Computed values

Ti2MnCdC in I4/mmm, on the lattice of Sc2MnCdC | HSE12s | magnetization M 0.49 μ_B/atom
CoPd5 in Cmmm | TM | magnetization M 0.62 μ_B/atom
Mn2Ga5 in P4/mbm, (001)-plane biaxial strain: -4.5%, cell clamped out of plane | r²SCAN | magnetization M 0.69 μ_B/atom [experimental value: unstrained Mn2Ga5 (P4/mbm): saturation moment per atom 0.3871 μB (magnetisation measurement)]
CeAgCd2 in P4_2/mmc | PBEsol | magnetization M 0.28 μ_B/atom
Y2MnNi4P3 in P-4m2 | HSE06 | magnetization M 0.43 μ_B/atom
Fe5CoGa2 in Pbam | LAK | magnetization M 1.85 μ_B/atom
Fe14AlGa in Cmmm | HSE06 | magnetization M 2.48 μ_B/atom
MnN in I4/mmm, (100)-plane biaxial strain: +2%, cell clamped out of plane | PBEsol | magnetization M 0.00 μ_B/atom
MnFe3PtNi in Pmm2, at 2.5 GPa | r²SCAN | magnetization M 2.17 μ_B/atom
Ti6Ga2C in Fm-3m | PBEsol | magnetization M 0.21 μ_B/atom
ZrCo2Al in Fm-3m, in the ZrCo2Ga lattice | OFR2 | magnetization M 0.25 μ_B/atom [experimental value: unstrained ZrCo2Al (Fm-3m): saturation moment per atom 0.1975 μB]
BaCoBi2 in Cmcm | optPBE-vdW | magnetization M 0.08 μ_B/atom
ZnMoF6 in P4/mmm, ordered P4/mmm structure with 67% unlike-atom pairs | TASK | magnetization M 0.25 μ_B/atom
FeNi3 in I4/mmm | LDA (remark: not the ground state; doubtful) | magnetization M 0.00 μ_B/atom [experimental value: FeNi3 (Pm-3m): saturation moment per atom 1.183 μB (magnetic induction)]
Fe4CoSn2 in R-3m, at 12 GPa | PBEsol+SOC | magnetization M 1.40 μ_B/atom
Ti2Fe2RhPtAl2 in P-4m2 | PBEsol (remark: doubtful) | magnetization M 0.03 μ_B/atom
MoRuIrO6 in P3m1 | PBEsol | magnetization M 0.21 μ_B/atom
TaCo7 in Fm-3m | PBEsol+SOC | magnetization M 1.09 μ_B/atom
Co2PtPdNi4 in Pmm2 | r²SCAN | magnetization M 0.98 μ_B/atom
Co5PtCu in I4mm | BEEF-vdW | magnetization M 1.22 μ_B/atom
Ti3Co13 in P-6m2 | SOGGA | magnetization M 0.91 μ_B/atom
Mn2S3 in R-3c | v2-sregTM | magnetization M 0.00 μ_B/atom
MnB4 in Immm | optB88-vdW | magnetization M 0.11 μ_B/atom
Mn2GeSe4 in I-42m, under uniaxial strain of -2.4% in the [001] direction | LDA | magnetization M 0.00 μ_B/atom
KMn2Cl7 in Cmmm | HSE06 (remark: not the ground state) | magnetization M 0.80 μ_B/atom
Co7Sn in Fm-3m, +1.6% uniaxial strain along [110] | LAK | magnetization M 1.55 μ_B/atom
MnRuCl6 in C2/m | LDA | magnetization M 0.78 μ_B/atom
UIr2Ge2 in I4/mmm, (001) plane strained biaxially by +3% | HSEsol (remark: not the ground state) | magnetization M 0.43 μ_B/atom
Rb2NaFeBr6 in Immm, ++− spin pattern | r²SCAN | magnetization M 0.17 μ_B/atom
GdLa2O4Cl in P4/mmm | HSE06 | magnetization M 0.88 μ_B/atom
V2Pd3Pt3 in Fmmm | OFR2 | magnetization M 0.31 μ_B/atom
Ti6Fe2Co3Ir in I4mm, (110) plane strained biaxially by -1.5% | r²SCAN (remark: doubtful) | magnetization M 0.30 μ_B/atom